formula  space group  functional  result  experiment
Hf6Os7Al16  Fm-3m  DFT-r2SCAN  bandgap calculated with spin–orbit coupling (SOC) 0.00 eV  -
NbPdGe  Pnma  DFT-r2SCAN  ε″ (interband, 0.5 eV) 49; ε″ (interband, 0.75 eV) 31; ε″ (interband, 1 eV) 24; ε″ (interband, 1.25 eV) 30; ε″ (interband, 1.5 eV) 28; ε″ (interband, 2 eV) 25  -
SrPtWO<sub>6</sub>  P312  r2SCAN shifted to the HSE06 gap  refractive index for 589 nm light polarised normal to the c axis 2.36; index of refraction along c at a wavelength of 589 nm 2.08  -
Tl<sub>2</sub>ThPuSe<sub>4</sub>  P2/m  r2SCAN+rVV10  plutonium 6d occupation number per atom 1.8; plutonium 5f occupation number per atom 5.7; band center ε_5f − E<sub>F</sub> of occupied Pu states -0.67 eV; selenium 4p occupation number per atom 4.5; band center ε_4p − E<sub>F</sub> of occupied Se states -3.96 eV  -
Rb<sub>2</sub>BeF<sub>4</sub> (rubidium tetrafluoroberyllate)  Pnma  DFT-r2SCAN  volume per atom 16 A^3/atom  volume = 16.21 Å³/atom (diffraction)
Y<sub>8</sub>Ru<sub>3</sub>Pt<sub>2</sub>  Cmmm  DFT-r2SCAN  Re(ε) at 633 nm 1.9; Im(ε) at 633 nm 17  -
Ta2NiTeSe4  Cmcm  r2SCAN+rVV10  ε″ (interband, 0.5 eV) 18; ε″ (interband, 0.75 eV) 11; ε″ (interband, 1 eV) 10; ε″ (interband, 1.25 eV) 11; ε″ (interband, 1.5 eV) 17; ε″ (interband, 2 eV) 8.4  -
Rb5AuO2Se  P4/mmm  r2SCAN with spin–orbit coupling  energy separation of the spin-split valence bands 0.00 meV; spin-splitting coefficient α<sub>VB</sub> 0.00 eV Å; spin-splitting energy ΔE (CB) 0.00 meV; conduction-band spin-splitting coefficient α 0.00 eV Å  -